DFT results

PBE+D3(BJ) predicts that MoNbSe$_{4}$ (P$\bar{6}$m2, no. 187) has a length of lattice vector a of 3.350 Å, a cell length c of 12.61 Å, a density of 6.841 g/cm3 and an average distance from each atom to its closest neighbor of 2.561 Å.
HSE06@PBE gives a sheet of InSb3Te6 (remark: doubtful) an EA of 4.5 eV.
WC predicts that nickelous carbonate (NiCO$_{3}$) (R$\bar{3}$c, no. 167) (+1% biaxial strain in the (0001) plane) has a net magnetic moment μ of 0.0 Bohr magnetons per atom.
PW91 predicts that GaAgOS (Pmm2, no. 25) has a volume of 18 Å³/atom.
SevenNet-0 (machine-learned potential) predicts that β-salt of tartar (+1% uniaxial strain along [010]) has an energy relative to the unstrained structure of 0.255 meV/atom and a stress along the uniaxial loading direction (positive for tension) of 0.495 GPa.
PBEsol gives Al$_{2}$GaInN$_{4}$ (Pm, no. 6) an electron effective mass m* of 0.20 m₀.
AM05 predicts that a two-dimensional (2D) nanosheet of magnesium diiodide (MgI$_{2}$) has a lowest optical phonon frequency at Γ (imaginary shown as negative) of 62.31 cm-1.
PBEsol gives layered perovskite TiLaKO$_{4}$ an electron effective mass m* of 0.80 m₀.
PBE gives GaScO$_{3}$ (R32, no. 155) a length of lattice vector a of 5.210 Å, a cell length c of 14.11 Å, a density of 4.885 g/cm3, an average distance from each atom to its closest neighbor of 2.016 Å, a shortest Sc nearest-neighbour distance of 2.044 Å and a maximum first-shell bond length around scandium of 2.223 Å.
r2SCAN predicts that MoTi (Cmmm, no. 65) (-0.8% uniaxial strain along [010]) has an electronic DOS in a window of about ±0.2 eV centered on the Fermi energy of 1.171 states/eV per atom and an average Fermi velocity of 4.472 10⁵ m/s.
HSEsol predicts that rhombohedral bismuth iron oxide has a computed energy gap of 3.1 eV.
PBE gives C2Si (P3m1) (-3.6% biaxial strain in the (0001) plane) a length of lattice vector a of 2.836 Å, a cell length c of 7.269 Å, a density of 3.419 g/cm3, an average distance from each atom to its closest neighbor of 1.694 Å, a shortest Si nearest-neighbour distance of 1.787 Å and a maximum first-shell bond length around silicon of 1.897 Å.
PBE gives TiZrN$_{2}$O (Cc, no. 9) (-1% biaxial strain in the (001) plane) a length of lattice vector a of 8.998 Å, a b-axis lattice constant of 5.361 Å, a cell length c of 5.776 Å, a density of 5.210 g/cm3, an average distance from each atom to its closest neighbor of 1.955 Å and a shortest O nearest-neighbour distance of 1.990 Å.
r2SCAN predicts that ordered In$_{0.5}$Al$_{0.5}$Sb (P3m1, no. 156) (remark: without LO-TO splitting) has a highest-frequency Γ mode without LO–TO splitting of 309 cm-1.
r2SCAN gives SnInAg$_{6}$ (P4/mmm, no. 123) (-4.5% biaxial strain in the (001) plane) an electronic DOS in a window of about ±0.2 eV centered on the Fermi energy of 0.283 states/eV per atom.
PET-OMAD-S (machine-learned potential) gives Hf$_{3}$Ge$_{3}$N$_{8}$ (R$\bar{3}$m, no. 166) a lowest optical phonon frequency at Γ (imaginary shown as negative) of 52.37 cm-1.
r2SCAN0 predicts that ordered In0.5Ga0.25Al0.25P (Pmm2) has a computed smallest direct gap of 2.945 eV.
Tersoff (force field) gives alpha-cristobalite SiO2 (P41212) (-2% uniaxial strain along [001]) a volume of 15 Å³/atom. Measurements on unstrained SiO2 (P41212) find a volume of 14.27 Å³/atom (diffraction).
LDA gives InGaLa$_{2}$O$_{6}$ (P4/mmm, no. 123) a density of 7.419 g/cm3, an average distance from each atom to its closest neighbor of 2.099 Å, a length of lattice vector a of 3.983 Å, a cell length c of 7.878 Å and a ⟨d⟩ from the In site to its 6 NNs of 2.024 Å.
WC gives YLuSi2O7 (C2/c) (remark: doubtful: it includes the strain energy of another functional's geometry) an E − E(C2 ordering) of 1.504 meV/atom.
PBE0@PBE gives BiNa$_{6}$SbO$_{8}$ (P2, no. 3) a computed energy gap of 3.6 eV.
PET-MAD-S 1.6 (machine-learned potential) gives TaLaN$_{2}$O (Fmmm, no. 69) (+2% uniaxial strain along [010]) a volume of 13 Å³/atom.
PBEsol predicts that HfNi5 (F-43m) (+3% shear strain between [110] and [001]) has an average distance from each atom to its closest neighbor of 2.427 Å, a shortest Hf nearest-neighbour distance of 2.704 Å and a maximum first-shell bond length around hafnium of 2.886 Å.
PBEsol predicts that BiHgAgS$_{3}$ (Cc, no. 9) has an electron effective mass m* of 0.41 m₀.
PBE+D3(BJ) predicts that In$_{4}$TeSe$_{2}$S (P3m1, no. 156) (remark: doubtful: the gap is so narrow that the bands may be inverted) has an electron effective mass m* of 0.06 m₀.
mBJ predicts that ordered Sc$_{0.75}$In$_{0.25}$N (P$\bar{4}$3m, no. 215) (-1% biaxial strain in the (111) plane) has an electron effective mass m* of 0.38 m₀.
WC gives PbSnO2S (I4mm) an electronic DOS in a window of about ±0.2 eV centered on the Fermi energy of 0.349 states/eV per atom.
PBE predicts that NbP (I41md) (-2% biaxial strain in the (001) plane) (remark: without LO-TO splitting) has a highest-frequency Γ mode without LO–TO splitting of 387 cm-1. Experimentally, unstrained NbP (I41md) has a highest zone-centre phonon of 391 cm⁻¹ (single crystal, Raman at room temperature).
RPBE gives Al$_{2}$Ga$_{4}$P$_{5}$As (Cm, no. 8) (+2% biaxial strain in the (001) plane) a volume of 23 Å³/atom.
MACE-MPA-0 (machine-learned potential) gives ordered Hf$_{0.5}$Zr$_{0.5}$O$_{2}$ (P2$_{1}$/c, no. 14) a volume of 13 Å³/atom.
MACE-MPA-0 (machine-learned potential) gives LaLi$_{4}$Rb (P6/mmm, no. 191) (-2% uniaxial strain along [0001]) a lowest optical phonon frequency at Γ (imaginary shown as negative) of 25.24 cm-1.
GFN1-xTB (tight binding) predicts that Al$_{2}$Ga$_{3}$InP$_{2}$As$_{4}$ (P1, no. 1) has an energy relative to the P1 ordering with 50% unlike pairs of 2.820 meV/atom.